Relaxed structures from a DFT study of Na on Ca's site in CaF2 (Fm-3m)

They can include metastable forms and reference structures, such as a clean host or a free molecule. Learned potentials proposed many of the starting structures, and made any amorphous part.

A periodic cell (Ca19F40Na, charge -1), relaxed in r2SCAN:
60
Lattice="-2.7192 5.4383 8.1575 8.1575 5.4383 2.7192 -8.1575 5.4383 -2.7192" pbc="T T T"
F -6.75 6.84 -1.311
Na 0.007 0.006 0.004
Ca -2.697 2.69 -0.006
Ca -5.453 5.44 -0.027
Ca 0 5.439 0.001
Ca -2.697 8.189 -0.004
F -4.081 4.073 1.344
F -1.362 4.09 1.343
F -4.08 6.805 1.345
F -1.362 6.788 1.343
F 1.343 4.089 1.364
F 4.048 4.082 1.371
F -6.796 6.792 1.386
F 1.344 6.787 1.363
F 4.049 6.795 1.37
F -4.105 9.525 1.36
F -1.408 9.474 1.41
F 1.409 9.475 1.41
Ca -0.005 2.689 2.699
Ca -2.722 5.439 2.696
Ca 2.697 5.44 2.724
Ca -5.437 8.159 2.72
Ca -0.004 8.188 2.697
Ca -2.69 10.876 2.704
F -1.369 4.083 4.048
F -1.37 6.796 4.049
F -9.467 9.476 4.031
F 1.345 4.073 4.082
F -4.078 6.793 4.053
F 1.344 6.806 4.082
F 4.053 6.792 4.08
F 6.748 6.842 4.129
F -6.77 9.524 4.079
F -4.062 9.512 4.077
F -1.348 9.52 4.11
F 1.361 9.525 4.106
F -4.062 12.243 4.077
F -1.349 12.234 4.11
Ca 2.72 8.158 5.439
Ca -5.415 10.876 5.436
Ca -0.026 5.439 5.455
Ca -2.712 8.129 5.461
Ca 0.004 10.878 5.462
Ca -2.712 13.628 5.46
F -4.126 6.841 6.749
F -1.309 6.842 6.75
F 1.388 6.793 6.799
F -6.767 9.52 6.788
F -4.061 9.528 6.795
F -1.355 9.529 6.816
F 1.363 9.512 6.815
F 4.08 9.525 6.771
F -6.767 12.235 6.788
F -4.061 12.226 6.795
F -1.356 12.226 6.816
F 1.363 12.243 6.814
Ca -0.021 8.127 8.164
Ca 2.737 10.877 8.187
Ca -0.02 13.627 8.164
F 4.03 9.473 9.467

A periodic cell (Ca19F40Na, charge +1), relaxed in r2SCAN:
60
Lattice="-2.7192 5.4383 8.1575 8.1575 5.4383 2.7192 -8.1575 5.4383 -2.7192" pbc="T T T"
Na -8.146 5.445 -2.715
F -6.762 6.834 -1.323
Ca -2.705 2.705 -0.003
Ca -5.448 5.44 -0.012
Ca 0.001 5.439 0.002
Ca -2.704 8.173 0.001
F -4.079 4.077 1.356
F -1.357 4.085 1.357
F 1.357 4.086 1.359
F 4.067 4.079 1.363
F -6.797 6.799 1.37
F -4.079 6.801 1.358
F -1.358 6.79 1.357
F 1.358 6.791 1.359
F 4.067 6.798 1.362
F -4.09 9.518 1.359
F -1.397 9.482 1.4
F 1.397 9.484 1.397
Ca 0 2.704 2.707
Ca -2.719 5.439 2.706
Ca 2.707 5.439 2.722
Ca -5.437 8.158 2.722
Ca 0 8.171 2.704
Ca -2.706 10.876 2.711
F -9.478 9.484 4.042
F -1.36 4.08 4.067
F 1.358 4.076 4.081
F -4.077 6.798 4.07
F -1.362 6.799 4.066
F 1.358 6.802 4.081
F 4.07 6.798 4.079
F 6.76 6.835 4.118
F -6.786 9.518 4.08
F -4.075 9.515 4.08
F -1.355 9.517 4.092
F 1.358 9.518 4.09
F -4.075 12.24 4.08
F -1.356 12.237 4.092
Ca -0.012 5.44 5.449
Ca 2.72 8.159 5.439
Ca -5.427 10.876 5.437
Ca -2.715 8.144 5.454
Ca 0.003 10.878 5.451
Ca -2.717 13.613 5.453
F -4.116 6.835 6.759
F -1.32 6.835 6.76
F 1.372 6.799 6.8
F -6.787 9.518 6.795
F -4.074 9.526 6.798
F -1.359 9.527 6.803
F 1.36 9.515 6.802
F 4.081 9.52 6.787
F -6.786 12.238 6.796
F -4.075 12.228 6.8
F -1.361 12.229 6.801
F 1.361 12.239 6.8
Ca -0.014 8.142 8.16
Ca 2.73 10.877 8.172
Ca -0.012 13.611 8.158
F 4.041 9.481 9.478

A periodic cell (Ca19F40Na, atomic moments summing to 0.9 μB), relaxed in r2SCAN:
60
Lattice="-2.7192 5.4383 8.1575 8.1575 5.4383 2.7192 -8.1575 5.4383 -2.7192" pbc="T T T"
F -6.758 6.835 -1.32
Ca -2.7 2.712 0.004
Ca -5.438 5.443 -0.008
Ca 0.005 5.443 0.005
Ca -2.701 8.176 0.002
F -4.076 4.08 1.359
F -1.355 4.089 1.359
F 1.36 4.092 1.364
F 4.07 4.083 1.369
F -6.793 6.8 1.376
F -4.075 6.807 1.358
F -1.355 6.797 1.359
F 1.359 6.8 1.364
F 4.071 6.803 1.369
F -4.084 9.525 1.363
F -1.386 9.492 1.396
F 1.396 9.496 1.394
Ca 0.003 2.712 2.711
Ca -2.715 5.443 2.71
Ca 2.711 5.445 2.725
Na 8.157 5.437 2.719
Ca -5.432 8.163 2.724
Ca 0.004 8.177 2.711
Ca -2.7 10.881 2.718
F -1.359 4.085 4.071
F 1.36 4.08 4.085
F -4.073 6.801 4.073
F -1.358 6.803 4.071
F 1.36 6.806 4.086
F 4.076 6.802 4.084
F 6.773 6.831 4.115
F -9.481 9.492 4.052
F -6.782 9.524 4.083
F -4.067 9.519 4.082
F -1.35 9.522 4.097
F 1.365 9.524 4.094
F -4.068 12.243 4.082
F -1.351 12.242 4.097
Ca -0.007 5.443 5.45
Ca 2.724 8.163 5.444
Ca -5.42 10.881 5.443
Ca -2.712 8.149 5.457
Ca 0.007 10.882 5.457
Ca -2.713 13.614 5.456
F -4.105 6.831 6.772
F -1.324 6.829 6.774
F 1.375 6.801 6.803
F -6.78 9.521 6.798
F -4.068 9.528 6.802
F -1.354 9.527 6.808
F 1.367 9.52 6.808
F 4.085 9.524 6.793
F -6.778 12.241 6.798
F -4.067 12.235 6.803
F -1.354 12.234 6.807
F 1.368 12.246 6.809
Ca -0.007 8.149 8.163
Ca 2.731 10.881 8.175
Ca -0.008 13.614 8.164
F 4.052 9.493 9.49

A periodic cell (Ca38F78Na, charge -1), relaxed in r2SCAN:
117
Lattice="-8.1575 5.4383 8.1575 -8.1575 -8.1575 5.4383 8.1575 5.4383 8.1575" pbc="T T T"
F -1.4 -1.401 1.4
Ca -2.695 0 2.693
F -4.079 -4.08 4.073
F -4.081 -1.361 4.082
F -1.355 -1.358 4.1
F -4.077 1.363 4.075
F -1.357 1.353 4.109
F 1.359 1.354 4.107
Na -8.151 -8.154 5.441
Ca -5.463 -5.463 5.438
Ca -2.723 -2.719 5.431
Ca -5.436 0.007 5.437
Ca -0.001 -0.002 5.447
Ca -2.718 2.715 5.441
Ca 2.72 2.716 5.442
F -6.758 -6.76 6.839
F -6.8 -4.056 6.794
F -4.08 -4.076 6.8
F -6.795 -1.36 6.799
F -4.079 -1.359 6.797
F -1.366 -1.36 6.799
F -6.801 1.337 6.798
F -4.08 1.357 6.797
F -1.358 1.36 6.813
F 1.36 1.358 6.815
F -6.758 4.039 6.758
F -4.049 4.081 6.8
F -1.35 4.073 6.802
F 1.351 4.073 6.8
F 4.051 4.081 6.804
Ca -8.156 -5.468 8.134
Ca -5.436 -2.726 8.159
Ca -8.158 -0.009 8.157
Ca -2.723 0.001 8.164
Ca -5.463 2.744 8.155
Ca 0.001 2.713 8.17
Ca -2.71 5.438 8.159
Ca 2.71 5.438 8.157
F -9.518 -4.085 9.516
F -6.795 -4.085 9.519
F -4.077 -4.082 9.518
F -9.518 -1.377 9.519
F -6.797 -1.375 9.517
F -4.081 -1.358 9.517
F -1.356 -1.36 9.493
F -9.512 1.33 9.511
F -6.801 1.33 9.512
F -4.079 1.362 9.519
F -1.364 1.359 9.524
F 1.365 1.359 9.522
F -4.053 4.081 9.515
F -1.348 4.081 9.52
F 1.349 4.081 9.523
F 4.052 4.083 9.513
F -6.755 4.037 9.554
Ca -8.157 2.743 10.846
Ca -8.157 -2.732 10.872
Ca -2.693 -2.718 10.903
Ca -10.876 -0.003 10.874
Ca -5.438 -0.003 10.874
Ca -0.001 -0.025 10.907
Ca -2.719 2.722 10.879
Ca 2.719 2.722 10.879
Ca -5.464 5.437 10.852
Ca -0.001 5.451 10.881
F -12.209 -1.364 12.24
F -9.507 -1.362 12.23
F -6.81 -1.362 12.233
F -4.105 -1.362 12.239
F -1.401 -1.318 12.201
F -9.522 1.36 12.232
F -6.794 1.36 12.229
F -4.079 1.357 12.234
F -1.357 1.389 12.241
F 1.355 1.389 12.243
F -4.077 4.077 12.237
F -1.361 4.094 12.237
F 1.361 4.095 12.234
F -4.08 6.801 12.235
F -1.362 6.804 12.234
F 1.361 6.804 12.237
F -6.802 4.079 12.261
Ca -8.159 0.006 13.583
Ca -2.694 -0.025 13.598
Ca -5.435 2.718 13.59
Ca 0 2.728 13.597
Ca -2.722 5.444 13.595
Ca -0.001 8.188 13.62
F -12.209 -1.362 14.95
F -9.518 1.361 14.938
F -6.8 1.359 14.94
F -1.4 9.479 14.914
F -9.509 -1.355 14.954
F -6.807 -1.354 14.952
F -4.109 -1.362 14.954
F -1.398 -1.32 14.996
F -4.078 1.362 14.956
F -1.356 1.382 14.956
F -6.792 4.079 14.954
F -4.079 4.078 14.957
F -1.362 4.079 14.954
F -4.077 6.796 14.954
F -1.358 6.774 14.959
Ca -10.877 0.003 16.312
Ca -5.44 0.004 16.313
Ca -8.157 2.721 16.307
Ca -2.722 2.712 16.316
Ca -5.434 5.438 16.322
Ca -2.694 8.183 16.315
F -9.516 1.365 17.646
F -6.8 1.366 17.645
F -4.081 1.355 17.678
F -6.802 4.077 17.654
F -4.076 4.079 17.672
F -4.078 6.799 17.68
Ca -5.462 2.719 19.061
F -6.756 4.12 20.354

A periodic cell (Ca19F40Na, charge -1), relaxed in HSE06:
60
Lattice="-2.7192 5.4383 8.1575 8.1575 5.4383 2.7192 -8.1575 5.4383 -2.7192" pbc="T T T"
F -6.75 6.84 -1.311
Na 0.007 0.006 0.004
Ca -2.697 2.69 -0.006
Ca -5.453 5.44 -0.027
Ca 0 5.439 0.001
Ca -2.697 8.189 -0.004
F -4.081 4.073 1.344
F -1.362 4.09 1.343
F -4.08 6.805 1.345
F -1.362 6.788 1.343
F 1.343 4.089 1.364
F 4.048 4.082 1.371
F -6.796 6.792 1.386
F 1.344 6.787 1.363
F 4.049 6.795 1.37
F -4.105 9.525 1.36
F -1.408 9.474 1.41
F 1.409 9.475 1.41
Ca -0.005 2.689 2.699
Ca -2.722 5.439 2.696
Ca 2.697 5.44 2.724
Ca -5.437 8.159 2.72
Ca -0.004 8.188 2.697
Ca -2.69 10.876 2.704
F -1.369 4.083 4.048
F -1.37 6.796 4.049
F -9.467 9.476 4.031
F 1.345 4.073 4.082
F -4.078 6.793 4.053
F 1.344 6.806 4.082
F 4.053 6.792 4.08
F 6.748 6.842 4.129
F -6.77 9.524 4.079
F -4.062 9.512 4.077
F -1.348 9.52 4.11
F 1.361 9.525 4.106
F -4.062 12.243 4.077
F -1.349 12.234 4.11
Ca 2.72 8.158 5.439
Ca -5.415 10.876 5.436
Ca -0.026 5.439 5.455
Ca -2.712 8.129 5.461
Ca 0.004 10.878 5.462
Ca -2.712 13.628 5.46
F -4.126 6.841 6.749
F -1.309 6.842 6.75
F 1.388 6.793 6.799
F -6.767 9.52 6.788
F -4.061 9.528 6.795
F -1.355 9.529 6.816
F 1.363 9.512 6.815
F 4.08 9.525 6.771
F -6.767 12.235 6.788
F -4.061 12.226 6.795
F -1.356 12.226 6.816
F 1.363 12.243 6.814
Ca -0.021 8.127 8.164
Ca 2.737 10.877 8.187
Ca -0.02 13.627 8.164
F 4.03 9.473 9.467

A periodic cell (Ca19F40Na, net moment 1 μB), relaxed in HSE06:
60
Lattice="-2.7192 5.4383 8.1575 8.1575 5.4383 2.7192 -8.1575 5.4383 -2.7192" pbc="T T T"
F -4.126 6.828 -1.346
Ca -2.675 2.676 -0.012
Ca -5.383 5.35 -0.011
Ca 0.006 5.433 0.017
Ca -2.707 8.169 0.031
Na -0.176 10.688 -0.007
F 1.335 1.31 0.887
F -6.798 6.79 1.108
F -1.363 4.102 1.346
F 1.375 4.018 1.379
F -4.057 4.057 1.35
F 4.09 4.136 1.382
F -4.081 6.772 1.359
F -1.348 6.779 1.44
F 1.351 6.764 1.368
F -1.429 9.441 1.434
F -4.114 9.519 1.358
F 1.41 9.464 1.438
Ca -0.083 2.752 2.705
Ca -2.72 5.449 2.737
Ca 2.713 5.455 2.728
Ca -5.433 8.163 2.68
Ca 0.004 8.179 2.74
Ca -2.701 10.884 2.704
F -4.072 6.832 4.043
F -9.478 9.481 4.027
F -1.362 4.098 4.054
F 1.332 4.064 4.085
F 1.356 6.787 4.089
F 4.07 6.793 4.067
F 6.772 6.832 4.14
F -6.764 9.53 4.081
F -4.083 9.535 4.074
F -1.36 9.537 4.105
F 1.378 9.522 4.122
F -4.086 12.248 4.094
F -1.357 12.262 4.117
F -1.361 6.806 4.29
Ca -2.777 8.21 5.441
Ca 2.742 8.155 5.435
Ca -5.439 10.896 5.442
Ca 0 10.894 5.414
Ca 0.031 5.38 5.46
Ca -2.732 13.617 5.473
F -4.087 6.842 6.739
F 1.356 12.265 6.7
F 1.335 6.835 6.796
F -6.748 9.517 6.787
F -4.059 9.548 6.797
F -1.321 9.489 6.797
F 4.094 9.534 6.775
F 1.409 9.574 6.798
F -4.094 12.216 6.843
F -1.366 12.207 6.818
F -1.363 6.784 7.115
Ca 0.138 8.298 8.159
Ca 2.77 10.918 8.166
Ca -0.025 13.623 8.154
F 4 9.446 9.461
F 1.346 12.251 9.485

A periodic cell (Ca19F40Na, charge +1), relaxed in HSE06:
60
Lattice="-2.7192 5.4383 8.1575 8.1575 5.4383 2.7192 -8.1575 5.4383 -2.7192" pbc="T T T"
Na -8.149 5.441 -2.716
F -6.763 6.831 -1.326
Ca -2.709 2.712 0.003
Ca -5.439 5.438 -0.006
Ca -2.709 8.165 0.001
F -4.079 4.076 1.359
F -1.356 4.084 1.358
F 1.361 4.083 1.357
F 4.073 4.076 1.364
F -6.798 6.799 1.366
F -4.079 6.802 1.36
F -1.356 6.795 1.36
F 1.358 6.795 1.359
F 4.072 6.802 1.363
F -4.084 9.517 1.359
F -1.394 9.484 1.396
F 1.395 9.484 1.394
Ca 0.002 2.714 2.71
Ca -2.718 5.439 2.709
Ca 2.709 5.439 2.72
Ca -5.438 8.158 2.719
Ca 0.002 8.167 2.712
Ca -2.711 10.878 2.718
F -9.482 9.484 4.045
F -1.362 4.076 4.072
F 1.36 4.076 4.08
F -4.078 6.8 4.073
F -1.362 6.802 4.072
F 1.36 6.802 4.081
F 4.073 6.799 4.079
F 6.766 6.832 4.115
F -6.791 9.517 4.081
F -4.078 9.514 4.077
F -1.357 9.515 4.087
F 1.359 9.517 4.087
F -4.077 12.241 4.078
F -1.354 12.241 4.086
Ca -0.006 5.439 5.44
Ca -2.719 8.151 5.448
Ca 2.72 8.158 5.439
Ca -5.424 10.879 5.439
Ca -2.72 13.604 5.448
Ca 0 10.876 5.451
F -4.113 6.832 6.765
F -1.325 6.832 6.763
F 1.367 6.798 6.8
F -6.789 9.515 6.795
F -4.078 9.52 6.801
F -1.361 9.521 6.8
F 1.363 9.515 6.799
F 4.081 9.517 6.792
F -6.79 12.24 6.796
F -4.077 12.234 6.802
F -1.361 12.234 6.799
F 1.361 12.241 6.798
Ca -0.007 8.151 8.157
Ca -2.718 10.877 8.156
Ca 2.722 10.878 8.165
Ca -0.009 13.603 8.159
F 4.043 9.483 9.483

A periodic cell (Ca19F40Na, charge +1), relaxed in HSE06:
60
Lattice="-2.7192 5.4383 8.1575 8.1575 5.4383 2.7192 -8.1575 5.4383 -2.7192" pbc="T T T"
Na -8.149 5.439 -2.717
F -6.822 6.841 -1.381
F -4.123 4.075 -1.349
F -4.124 6.803 -1.348
Ca -2.727 2.767 0.01
Ca -5.438 5.438 0.016
Ca 0.001 5.439 0.001
Ca -2.726 8.111 0.012
F -6.8 6.809 1.325
F -1.335 9.477 1.333
F 1.338 9.477 1.337
F -4.085 4.09 1.382
F -1.357 4.091 1.386
F 1.388 4.093 1.359
F -4.086 6.787 1.383
F -1.358 6.786 1.386
F 1.386 6.785 1.358
F -4.043 9.508 1.358
Ca 0.013 2.767 2.727
Ca -2.715 5.439 2.747
Ca 2.747 5.44 2.717
Ca 0.012 8.115 2.724
Ca -5.439 8.158 2.721
Ca -2.735 10.875 2.72
F -1.369 9.513 4.032
F 1.358 9.509 4.046
F -1.368 12.241 4.03
F -1.349 4.074 4.124
F 1.382 4.091 4.087
F -4.076 6.808 4.118
F -1.349 6.804 4.123
F 1.382 6.789 4.086
F 4.117 6.808 4.077
F 6.825 6.84 4.053
F -9.543 9.476 4.1
F -6.835 9.509 4.082
F -4.099 9.528 4.073
F -4.098 12.226 4.072
Ca 0.016 5.441 5.437
Ca -2.726 8.202 5.433
Ca 2.72 8.158 5.439
Ca -5.465 10.877 5.442
Ca -0.001 10.877 5.412
Ca -2.727 13.55 5.43
F -4.054 6.838 6.827
F -1.383 6.839 6.822
F 1.326 6.808 6.801
F -4.103 9.53 6.799
F -1.36 9.531 6.772
F 1.367 9.529 6.779
F 4.082 9.508 6.837
F -4.104 12.225 6.799
F -1.36 12.225 6.771
F 1.366 12.227 6.779
Ca 0.006 8.201 8.148
Ca 2.717 10.879 8.142
Ca 0.005 13.554 8.15
F 1.409 9.512 9.508
F 4.106 9.477 9.544
F 1.406 12.242 9.508

A periodic cell (Ca19F40Na, net moment 1 μB), relaxed in HSE06:
60
Lattice="-2.7192 5.4383 8.1575 8.1575 5.4383 2.7192 -8.1575 5.4383 -2.7192" pbc="T T T"
Na -8.156 5.438 -2.719
F -6.76 6.838 -1.323
Ca -2.709 2.721 0.004
Ca -5.433 5.442 0.002
Ca 0.005 5.444 0.004
Ca -2.708 8.166 0.005
F -4.074 4.084 1.364
F -1.355 4.089 1.363
F 1.363 4.09 1.364
F 4.08 4.083 1.367
F -6.792 6.802 1.367
F -4.075 6.803 1.364
F -1.355 6.796 1.364
F 1.364 6.798 1.365
F 4.079 6.803 1.368
F -4.077 9.522 1.366
F -1.385 9.489 1.396
F 1.396 9.491 1.394
Ca 0.005 2.723 2.72
Ca -2.715 5.444 2.72
Ca 2.72 5.442 2.725
Ca -5.433 8.162 2.724
Ca 0.005 8.166 2.719
Ca -2.71 10.881 2.724
F -1.357 4.084 4.079
F 1.365 4.083 4.085
F -4.074 6.803 4.08
F -1.356 6.804 4.082
F 1.366 6.803 4.084
F 4.082 6.803 4.084
F 6.775 6.836 4.114
F -9.481 9.488 4.052
F -6.789 9.523 4.083
F -4.074 9.521 4.082
F -1.351 9.522 4.088
F 1.365 9.521 4.087
F -4.074 12.242 4.082
F -1.352 12.242 4.087
Ca 0.002 5.442 5.444
Ca -2.715 8.16 5.448
Ca 2.725 8.162 5.443
Ca -5.428 10.882 5.441
Ca 0.006 10.882 5.448
Ca -2.715 13.604 5.449
F -4.104 6.836 6.773
F -1.324 6.836 6.773
F 1.367 6.805 6.802
F -6.789 9.522 6.8
F -4.073 9.528 6.803
F -1.354 9.527 6.803
F 1.366 9.522 6.801
F 4.083 9.521 6.799
F -6.789 12.241 6.8
F -4.073 12.235 6.803
F -1.354 12.235 6.803
F 1.366 12.241 6.802
Ca 0.001 8.161 8.162
Ca 2.726 10.882 8.166
Ca 0.001 13.604 8.161
F 4.052 9.489 9.491

A periodic cell (Ca19F40Na, net moment 1 μB), relaxed in DD-RSH-CAM with forces of up to 0.17 eV/Å left:
60
Lattice="-2.7192 5.4383 8.1575 8.1575 5.4383 2.7192 -8.1575 5.4383 -2.7192" pbc="T T T"
F -4.192 4.076 -1.339
F -6.672 6.873 -1.252
Ca -2.735 2.728 0.016
Ca 0.007 5.441 0.019
Ca -5.294 5.601 0.046
Ca -2.653 8.225 -0.002
F 1.27 9.577 1.209
F -4.08 9.563 1.335
F -4.081 4.129 1.395
F -1.357 4.074 1.406
F 1.348 4.135 1.377
F -1.37 6.736 1.376
F -6.744 6.773 1.426
F 4.067 6.758 1.366
F -4.011 6.864 1.382
F 1.353 6.899 1.378
F -1.381 9.434 1.462
Ca 0.019 2.699 2.722
Ca 2.693 5.44 2.729
Ca -5.386 8.181 2.722
Ca -2.676 10.883 2.707
Ca -2.713 5.403 2.763
Ca -0.141 8.031 2.783
F 1.395 9.499 3.598
F 1.359 4.067 4.113
F -1.402 6.741 4.121
F -4.067 6.788 4.059
F 1.303 6.788 4.131
F 4.045 6.818 4.069
F 6.749 6.85 4.109
F -6.733 9.485 4.106
F -4.037 9.525 4.085
F -1.324 9.472 4.144
F -4.057 12.239 4.081
F -1.331 12.22 4.095
F -1.351 4.061 4.177
F -9.457 9.456 4.306
Ca 2.737 8.124 5.421
Ca -5.396 10.902 5.442
Ca -0.003 10.873 5.41
Ca -0.024 5.414 5.545
Ca -2.739 8.151 5.484
Ca -2.697 13.609 5.503
F 1.35 9.488 6.629
F -4.196 6.905 6.713
F -1.343 6.842 6.779
F 1.38 6.779 6.829
F -1.376 9.53 6.827
F 4.083 9.49 6.796
F -4.12 9.567 6.835
F -1.296 12.203 6.798
F 1.406 12.2 6.789
F -6.689 12.259 6.811
F -4.015 12.256 6.819
Na -2.932 5.659 8.026
Ca 2.745 10.856 8.143
Ca 0.125 13.481 8.105
Ca -0.019 8.149 8.155
F 1.344 9.518 9.464
F 4.053 9.522 9.471

A periodic cell (Ca19F40Na, charge -1), relaxed in DD-RSH-CAM:
60
Lattice="-2.7192 5.4383 8.1575 8.1575 5.4383 2.7192 -8.1575 5.4383 -2.7192" pbc="T T T"
F -6.739 6.851 -1.299
Na 0.005 0.004 0.003
Ca -2.697 2.69 -0.005
Ca -5.452 5.438 -0.028
Ca 0.002 5.439 0.001
Ca -2.697 8.188 -0.007
F -4.08 4.075 1.345
F -1.364 4.095 1.342
F -4.08 6.804 1.345
F -1.364 6.784 1.342
F 1.343 4.093 1.365
F 4.046 4.082 1.372
F -6.795 6.793 1.389
F 1.343 6.785 1.366
F 4.046 6.797 1.371
F -4.107 9.524 1.362
F -1.421 9.464 1.421
F 1.42 9.464 1.422
Ca -0.006 2.692 2.698
Ca -2.721 5.439 2.699
Ca 2.698 5.438 2.722
Ca -5.437 8.158 2.72
Ca -0.006 8.187 2.7
Ca -2.69 10.879 2.706
F -1.37 4.081 4.046
F -4.08 6.793 4.049
F -1.37 6.796 4.045
F -9.454 9.464 4.02
F 1.346 4.074 4.083
F 1.346 6.804 4.082
F 4.049 6.792 4.08
F 6.738 6.852 4.139
F -6.767 9.524 4.078
F -4.063 9.513 4.077
F -1.348 9.521 4.114
F 1.362 9.524 4.109
F -4.063 12.243 4.076
F -1.346 12.235 4.114
Ca 2.72 8.158 5.439
Ca -5.415 10.879 5.435
Ca -0.029 5.44 5.453
Ca -2.711 8.128 5.459
Ca 0.005 10.877 5.462
Ca -2.713 13.625 5.461
F -4.137 6.853 6.738
F -1.297 6.853 6.74
F 1.39 6.793 6.797
F -6.762 9.52 6.787
F -4.06 9.532 6.794
F -1.355 9.532 6.816
F 1.364 9.512 6.813
F 4.078 9.524 6.768
F -6.764 12.234 6.788
F -4.061 12.221 6.795
F -1.354 12.223 6.816
F 1.363 12.243 6.813
Ca -0.019 8.131 8.165
Ca 2.734 10.877 8.187
Ca -0.021 13.625 8.165
F 4.019 9.463 9.455

A periodic cell (Ca19F40Na, net moment 1 μB), relaxed in DD-RSH-CAM:
60
Lattice="-2.7192 5.4383 8.1575 8.1575 5.4383 2.7192 -8.1575 5.4383 -2.7192" pbc="T T T"
F -4.138 6.823 -1.342
Ca -2.679 2.679 -0.009
Ca -5.37 5.337 0.01
Ca 0.006 5.438 0.016
Ca -2.709 8.166 0.026
Na -0.176 10.689 -0.03
F 1.324 1.299 0.841
F -6.798 6.792 1.094
F -1.363 4.109 1.349
F 1.369 4.005 1.383
F -4.051 4.055 1.358
F 4.086 4.132 1.381
F -4.08 6.773 1.361
F -1.352 6.783 1.434
F 1.349 6.757 1.371
F -1.425 9.449 1.425
F -4.115 9.516 1.356
F 1.427 9.455 1.449
Ca -0.097 2.771 2.729
Ca -2.719 5.454 2.739
Ca 2.711 5.453 2.725
Ca -5.434 8.166 2.688
Ca 0.006 8.175 2.734
Ca -2.701 10.884 2.707
F -4.073 6.83 4.045
F -9.467 9.464 4.021
F -1.369 4.108 4.062
F 1.328 4.071 4.095
F 1.357 6.789 4.093
F 4.069 6.787 4.069
F -6.763 9.536 4.091
F -4.08 9.534 4.074
F -1.355 9.538 4.1
F 1.38 9.519 4.127
F -4.083 12.246 4.093
F -1.358 12.265 4.123
F 6.766 6.847 4.153
F -1.359 6.812 4.269
Ca -2.774 8.21 5.441
Ca 2.747 8.156 5.437
Ca -5.431 10.893 5.449
Ca 0.001 10.898 5.414
Ca 0.026 5.389 5.468
Ca -2.732 13.609 5.475
F -4.104 6.85 6.727
F 1.356 12.268 6.697
F 1.348 6.835 6.796
F -6.743 9.517 6.791
F -4.053 9.544 6.803
F -1.319 9.496 6.792
F 4.097 9.535 6.778
F 1.406 9.571 6.796
F -4.099 12.216 6.841
F -1.367 12.203 6.819
F -1.349 6.793 7.12
Ca 0.132 8.294 8.148
Ca 2.758 10.914 8.159
Ca -0.023 13.611 8.157
F 4 9.449 9.458
F 1.345 12.248 9.486

A periodic cell (Ca19F40Na, charge +1), relaxed in DD-RSH-CAM:
60
Lattice="-2.7192 5.4383 8.1575 8.1575 5.4383 2.7192 -8.1575 5.4383 -2.7192" pbc="T T T"
F -6.794 6.822 -1.359
F -4.117 4.074 -1.349
F -4.109 6.801 -1.347
Ca -2.731 2.758 0.009
Ca -5.435 5.439 0.023
Ca -2.731 8.114 0.011
F -6.8 6.807 1.335
F -4.081 4.089 1.377
F -1.355 4.084 1.379
F 1.385 4.085 1.356
F -4.082 6.788 1.381
F -1.356 6.794 1.384
F 1.379 6.792 1.357
F -4.05 9.509 1.358
F -1.357 9.496 1.362
F 1.361 9.493 1.361
Ca 0.013 2.762 2.731
Ca -2.714 5.438 2.741
Ca 2.742 5.44 2.715
Ca 0.012 8.12 2.733
Ca -5.438 8.158 2.72
Ca -2.741 10.878 2.725
F -1.37 9.515 4.046
F -1.369 12.243 4.038
F -1.348 4.077 4.108
F 1.381 4.09 4.082
F -4.075 6.807 4.107
F -1.348 6.805 4.117
F 1.377 6.788 4.084
F 4.103 6.807 4.075
F 6.801 6.821 4.08
F -9.518 9.494 4.075
F -6.824 9.51 4.082
F -4.098 9.527 4.076
F 1.356 9.509 4.059
F -4.093 12.228 4.076
Ca 0.022 5.438 5.435
Ca -2.727 8.199 5.428
Ca 2.72 8.158 5.44
Na -10.869 10.879 5.439
Ca -5.458 10.879 5.443
Ca -0.004 10.877 5.418
Ca -2.726 13.56 5.427
F -4.081 6.821 6.801
F -1.359 6.825 6.795
F 1.338 6.806 6.803
F -4.102 9.523 6.802
F -1.362 9.523 6.778
F 1.364 9.528 6.784
F 4.084 9.51 6.824
F -4.098 12.233 6.802
F -1.362 12.231 6.774
F 1.363 12.228 6.779
Ca 0.013 8.195 8.148
Ca 2.714 10.879 8.136
Ca 0.009 13.558 8.148
Ca -2.718 10.878 8.157
F 1.401 9.511 9.507
F 4.076 9.494 9.521
F 1.39 12.24 9.506

A periodic cell (Ca19F40Na, charge +1, net moment 2 μB), relaxed in DD-RSH-CAM with forces of up to 0.14 eV/Å left:
60
Lattice="-2.7192 5.4383 8.1575 8.1575 5.4383 2.7192 -8.1575 5.4383 -2.7192" pbc="T T T"
F -6.625 6.743 -1.378
F -4 4.129 -1.295
F -4.633 6.864 -1.269
Ca -2.623 2.676 -0.003
Ca -0.031 5.445 0.002
Ca -2.93 8.018 0.011
Ca -5.413 5.215 0.162
F -1.384 9.532 0.964
F 1.366 4.001 1.318
F -6.812 6.774 1.272
F -4.075 9.468 1.348
F -1.358 4.122 1.378
F -4.117 6.69 1.384
F 1.341 6.723 1.377
F -1.405 6.844 1.361
F 4.039 6.837 1.35
F -4.035 3.995 1.493
F 1.409 9.452 1.476
Ca 2.74 5.428 2.713
Ca 0.075 8.072 2.739
Ca -5.464 8.158 2.707
Ca -2.689 10.929 2.68
Ca -0.052 2.817 2.791
Ca -2.714 5.439 2.778
F -1.328 9.525 3.859
F -4.098 6.815 4.031
F -9.507 9.496 4.036
F -4.053 9.518 4.04
F -1.379 4.09 4.098
F 1.355 4.087 4.086
F -1.334 6.789 4.082
F 1.418 6.767 4.127
F 4.156 6.762 4.051
F 7.002 6.831 4.121
F -6.79 9.528 4.096
F -4.018 12.217 4.064
F -1.363 12.267 4.103
F 1.359 9.437 4.162
Ca -2.709 8.149 5.407
Ca -5.388 10.794 5.381
Ca -0.009 10.908 5.379
Ca -0.007 5.454 5.494
Ca 2.764 8.121 5.505
Ca -2.682 13.565 5.468
F -4.113 6.827 6.699
F -1.356 9.593 6.686
F 1.39 9.605 6.748
F -1.271 6.917 6.769
F -4.031 9.529 6.787
F -1.432 12.237 6.825
F -4.294 12.267 6.765
F 1.302 12.286 6.755
F 1.436 6.832 6.889
F 4.07 9.523 7.04
F -4.101 14.929 7.255
Na -2.606 5.53 7.993
Ca 0.036 8.329 7.982
Ca 2.656 11.008 8.122
Ca -0.054 13.637 8.171
F 1.417 9.519 9.456
